First-principles data

## Hf3 Sb4 [I4/mmm]
PBEsol results
theoretical band gap Eg: 0.00 eV

## H1 Li1 Te1 [Pmc2_1], biaxially strained by +1.5% in the (100) plane
HSE06@PBE results
theoretical band gap Eg: 2.74 eV

## Hf1 Mo6 P4 [P-6m2]
r²SCAN results
theoretical band gap Eg: 0.00 eV

## Al1 Ga1 N2 [P3m1], -1.2% [11-20] uniaxial strain
HSE06 results
theoretical band gap Eg: 3.77 eV

## Hg1 In4 Sb4 Se1 [R3m]
HSE06 results
theoretical band gap Eg: 0.18 eV

## Pb2 Se1 Te1 [P4/mmm]
GW (G0W0@r2SCAN) results
theoretical band gap Eg: 0.55 eV
experimental value: PbSe0.5Te0.5 (alloy, Fm-3m): band gap = 0.3 eV (300 K, optical gap)

## Au1 Cu1 Pt1 Sc1 [Pmmm], biaxially strained by +1.5% in the (001) plane
MS1 results
theoretical band gap Eg: 0.00 eV

## InGa4As5 [Cm]
PBEsol results
theoretical band gap Eg: 0.15 eV
experimental value: Ga0.8In0.2As (alloy, F-43m): band gap = 1.13 eV (film, 300 K, direct; epitaxial single crystal on (100) GaAs, n = 1e17-1e18 cm-3, electroreflectance)

## HgF [I4/mmm], at 0.5 GPa
evGW0@PBEsol results
theoretical band gap Eg: 3.29 eV

## Ge1 In1 La1 N2 O2 [P3m1]
DD-RSH-CAM results
theoretical band gap Eg: 2.19 eV

## Pb4GeS2Se3 [R-3m], on the lattice of Pb4SnS2Se3
PBE0 results
theoretical band gap Eg: 1.37 eV

## Mg1 Ni1 O6 Sn2 [R3], antiferromagnetic order between adjacent (10-11) planes
HSE06 results
theoretical band gap Eg: 3.75 eV

## Ga7N3As4 [R3m]
r2SCAN+D3(BJ) results
theoretical band gap Eg: 0.00 eV

## Cl6 Li2 Te1 [P-31m], +1.5% [1-100] uniaxial strain
rev-vdW-DF2 results
theoretical band gap Eg: 2.60 eV

## Te3 Ti2 [R-3], +3% equibiaxial strain in (10-10), other strain components zero
HSE06 results
theoretical band gap Eg: 0.00 eV

## wurtzite-stannite Cu2ZnGeS4 [Pmn21], +1.6% uniaxial strain along [010], other dimensions held
r²SCAN results
theoretical band gap Eg: 0.86 eV
experimental value: unstrained Cu2ZnGeS4 (orthorhombic, Pmn21): band gap = 2.0 eV

## C6 Si1 Sn1 [Amm2]
PBEsol results
theoretical band gap Eg: 0.00 eV

## AuInGeS4 [I-4]
B1WC results
theoretical band gap Eg: 2.05 eV

## Al3 Co1 Cu8 Ti4 [P4/mmm], pressurized to 4 GPa
PBEsol results
theoretical band gap Eg: 0.00 eV

## YGaSnSi [P4/mmm]
r²SCAN results
theoretical band gap Eg: 0.00 eV

## In1 Mn2 Rh3 [P4/mmm], -0.8% [001] uniaxial strain
BLYP results
theoretical band gap Eg: 0.00 eV

## Mg8 O16 Si3 Ti1 [Pm]
r²SCAN results
theoretical band gap Eg: 5.18 eV

## Be1 Cl6 Ge1 K1 Na1 [R3], biaxially strained by +1% in the (0001) plane
HSE06 results
theoretical band gap Eg: 5.31 eV

## As1 F5 Fr2 O1 [I4mm], -0.8% [110] uniaxial strain
HSE06 results
theoretical band gap Eg: 5.18 eV